Calculations on the (112̄0) surface of CsLiSnCl₆ in P312, #149 (film 13.0 angstroms in thickness) with sX-LDA yield a computed direct band gap of 2.552 eV. With hybrid DFT (HSE06), we obtain for the (100) surface of RbSiH3 in P21/m (13.8 Å film) a computed direct band gap of 3.314 eV. Calculations on the (010) surface of CaLaAgTe₃ in P2₁/m, #11 (film 6.5 angstroms in thickness) with vdW-DF-cx yield a computed direct band gap of 0.696 eV. Calculations on the (100) surface of YAgSe₂ in P4̄2₁m, #113 (film 13.2 angstroms in thickness) with DFT (r2SCAN) yield a computed direct band gap of 1.741 eV. Calculations on TiGeO₄ in C2/m, #12 with DFT (r2SCAN) yield a computed direct band gap of 3.517 eV. Calculations on a 2D slab of Ag₂BrI in P6₃mc, #186 (2-layer-thick film) with DFT (LDA) yield a computed direct band gap of 1.079 eV. Calculations on KIrS₂ in R3̄m, #166 with HSEsol yield a computed direct band gap of 2.420 eV. Measurements on BP (F-43m) find a smallest direct gap of 4.25 eV (film, photo- and electroreflectance). With HSE06@PBE, we obtain for wurtzite BP a computed direct band gap of 3.600 eV. Calculations on the (001) surface of SrTeO4 in C2/c (6.2 Å film) with HSE03 yield a computed direct band gap of 2.584 eV. Calculations on a 2D slab of In₂Ga₂Se₃Te in Pm, #6 (number of layers: 1) with vdW-DF yield a computed direct band gap of 1.205 eV. Calculations on NaGeSb in P63mc with MS-PBEl yield a computed direct band gap of 0.594 eV. With hybrid DFT (HSE06), we obtain for the (001) surface of Sr₄Ag in I4/m, #87 (film 4.0 angstroms in thickness) (remark: doubtful) a computed direct band gap of 0.341 eV. Calculations on MgCdSSe in Pmn2₁, #31 with sX-LDA yield a computed direct band gap of 2.019 eV. Calculations on the (010) surface of MgCd₂SSe₂ in Cmc2₁, #36 (film 7.3 angstroms in thickness) with DFT (r2SCAN) yield a computed direct band gap of 2.338 eV. Calculations on the (100) surface of BeZn₃Se₄ in I4̄2m, #121 (film 8.3 angstroms in thickness) with HSEsol yield a computed direct band gap of 1.863 eV. Calculations on the (100) surface of In3GaAl2N6 in C2 (5.0 Å film) with hybrid DFT (HSE06) yield a computed direct band gap of 1.756 eV.